Computed values

HSE06 gives a tetragonal RhAuIn4(101) slab in P4/mmm (11.1 Å film) a theoretical VBM–CBM gap of 0.00 eV.
HSE06 gives a tetragonal MoRu2Si(110) slab in P4/mmm (6.0 Å film) a theoretical VBM–CBM gap of 0.00 eV.
HSE06 predicts that an orthorhombic CaNiGa4(001) slab in Pmma (20.5 Å film) has a theoretical VBM–CBM gap of 0.00 eV.
rev-vdW-DF2 gives rhombohedral SrTl2O2 in R-3m (remark: doubtful: it relaxed to a cell whose proportions differ from the given one's by over 8%) a theoretical VBM–CBM gap of 1.59 eV.
OFR2 predicts that monoclinic Zr2Ta3Si4 in P21/c has a theoretical VBM–CBM gap of 0.00 eV.
r²SCAN gives a trigonal Ru2Co3Ni(11-20) slab in P3m1 (6.5 Å film) a theoretical VBM–CBM gap of 0.00 eV.
HSE06 predicts that tetragonal ordered In0.25Ga0.75 in I4/mmm has a theoretical VBM–CBM gap of 0.00 eV.
HSE06 predicts that an orthorhombic TiTaMo3(100) slab in Fmm2 (9.5 Å film) has a theoretical VBM–CBM gap of 0.00 eV.
r2SCAN+SOC gives a triclinic TiNb2Mo6(001) slab in P-1 (15.1 Å film) a theoretical VBM–CBM gap of 0.00 eV.
As measured, bulk LiAg3Ru2O6 (C2/m) has a band gap of 0.1 eV (powder, optical conductivity). HSE06 predicts that a monoclinic LiAg3Ru2O6(010) slab in C2/m (4.4 Å film) has a theoretical VBM–CBM gap of 0.55 eV.
optPBE-vdW predicts that a trigonal La3As2S(11-20) slab in P-3m1 (12.8 Å film) has a theoretical VBM–CBM gap of 0.00 eV.
LDA gives tetragonal ZrPS in P4/nmm a theoretical VBM–CBM gap of 0.00 eV.
rMS-RPBEl gives tetragonal LaPdGa2Al4 in P4/mmm a theoretical VBM–CBM gap of 0.00 eV.
PBEsol predicts that a monoclinic Ca2W2N5(001) slab in C2/m (22.8 Å film) has a theoretical VBM–CBM gap of 0.00 eV.
r²SCAN gives orthorhombic LaCe2In2 in Imm2 a theoretical VBM–CBM gap of 0.00 eV.
HSE06 predicts that a tetragonal Ti2Ru3Ni2Al3(110) slab in P4mm (8.5 Å film) has a theoretical VBM–CBM gap of 0.00 eV.